Computed values

With HSE06 hybrid DFT, we obtain for ScInS2 (P63/mmc, #194) a calculated smallest direct gap of 2.21 eV.
With HSE06 hybrid DFT, we obtain for BaSi6N8 (Imm2, #44) a calculated smallest direct gap of 4.94 eV and a calculated energy gap including spin-orbit interaction of 4.52 eV.
With HSE06 hybrid DFT, we obtain for SrZrO3 (Pnma, #62) a calculated smallest direct gap of 5.34 eV.
Calculations on BaZnOTe (Cmcm, #63) with HSE06 hybrid DFT yield a calculated smallest direct gap of 2.54 eV.
Calculations on monoclinic Cu2GeS3 with HSE06 hybrid DFT yield a calculated smallest direct gap of 1.20 eV and a calculated energy gap including spin-orbit interaction of 1.19 eV. When it is measured, the band gap is 1.59 eV (exciton photoluminescence).
Calculations on BaNb2O6 (Pmma, #51) with r²SCANh yield a calculated smallest direct gap of 3.37 eV and a mass density of 5.58 g/cm3. When BaNb2O6 (phase not stated) is measured, the density is 5.44 g/cm³. When BaNb2O6 (C2221) is measured, the band gap is 3.77 eV (powder, diffuse reflectance).
With HSE06 hybrid DFT, we obtain for LaBi3Te6 (R3m) a calculated smallest direct gap of 0.99 eV and a calculated energy gap including spin-orbit interaction of 0.00 eV.
Calculations on SrZr(BO3)2 (R-3, #148) with HSE06 hybrid DFT yield a calculated smallest direct gap of 6.53 eV, a mass density of 4.01 g/cm3 and an E_hull (compound itself excluded from the hull) of -5 meV atom⁻¹.